| compound | space group | system | experiment | theory | computed VBM–CBM gap [eV] |
|---|---|---|---|---|---|
| tetragonal CaMgSi | P4/nmm | - | CaMgSi (Pnma): band gap 0.26 eV (photoemission) | DFT (LDA) | 0.00 |
| TiGaSi | Cmcm | +1.6% uniaxial strain along [010], other dimensions held | - | hybrid DFT (HSE06) | 0.00 |
| trigonal HfW₂S₂Se₄ | P3m1 | - | - | hybrid DFT (HSE06) | 0.00 |
| hexagonal Mg₅ZnO₆ | P6̄m2 | at p = 4 GPa | - | MGGAC | 3.60 |